{"compound": "Y2PdGe", "space_group": "P2_1/m", "method": "MACE-MPA-0 (machine-learned potential)", "mean atomic volume [Å³ per atom]": 23.0}
{"compound": "ScP (scandium phosphide)", "space_group": "P6_3/mmc", "system": "initially wurtzite", "method": "PET-OMAD-S (machine-learned potential)", "mean atomic volume [Å³ per atom]": 22.4, "experimental value": "ScP (Fm-3m): volume 18.74 Å³/atom (diffraction)"}
{"compound": "ordered SrCuSi0.5Ge1.5", "space_group": "Amm2", "method": "PET-OMAD-S (machine-learned potential)", "mean atomic volume [Å³ per atom]": 19.7}
{"compound": "MoPd8", "space_group": "I4/mmm", "method": "r2SCAN", "mean atomic volume [Å³ per atom]": 14.9}
{"compound": "LaPdSi2", "space_group": "Cmcm", "system": "under biaxial strain of +2.25% in the (001) plane", "method": "HISS+SOC", "mean atomic volume [Å³ per atom]": 19.9}
{"compound": "Ta2WMo6", "space_group": "C2/m", "system": "uniaxially strained by -1% along [001]", "method": "r2SCAN", "mean atomic volume [Å³ per atom]": 16.1}
{"compound": "Mn2CoZnC", "space_group": "P4/mmm", "method": "SCAN", "remark": "doubtful", "mean atomic volume [Å³ per atom]": 11.6}
{"compound": "Ta2Se", "space_group": "P4/nmm", "system": "under biaxial strain of -2% in the (001) plane", "method": "HSE06+D3(BJ)", "mean atomic volume [Å³ per atom]": 16.8, "experimental value": "unstrained Ta2Se (P4/nmm): volume 18.67 Å³/atom (diffraction)"}
{"compound": "Pd5Ag", "space_group": "C2/m", "system": "-1% biaxial strain in the (001) plane", "method": "PBEsol", "mean atomic volume [Å³ per atom]": 14.7}
{"compound": "Li2HgGeS2Se2", "space_group": "Fmm2", "method": "BEEF-vdW", "mean atomic volume [Å³ per atom]": 23.8}
{"compound": "Ag3NbS3Se", "space_group": "R3m", "method": "PET-OMat-S (machine-learned potential)", "mean atomic volume [Å³ per atom]": 28.5}
{"compound": "Sb8S9", "space_group": "R-3m", "method": "optPBE-vdW", "mean atomic volume [Å³ per atom]": 26.5}
{"compound": "C4HN5", "space_group": "P2_1/c", "system": "under biaxial strain of +2.4% in the (010) plane", "method": "r2SCAN+D3(BJ)", "mean atomic volume [Å³ per atom]": 12.5, "experimental value": "unstrained C4HN5 (P21/c): volume 12.72 Å³/atom (200 K, diffraction)"}
{"compound": "Ag4Au4Al", "space_group": "Cm", "method": "EAM (force field)", "mean atomic volume [Å³ per atom]": 16.8}
{"compound": "As2S2Se", "space_group": "R3m", "method": "r2SCAN+D3(BJ)", "mean atomic volume [Å³ per atom]": 21.0}
{"compound": "ZrIr2Co", "space_group": "P4/mmm", "system": "under biaxial strain of -3.6% in the (100) plane", "method": "PBEsol", "mean atomic volume [Å³ per atom]": 13.8}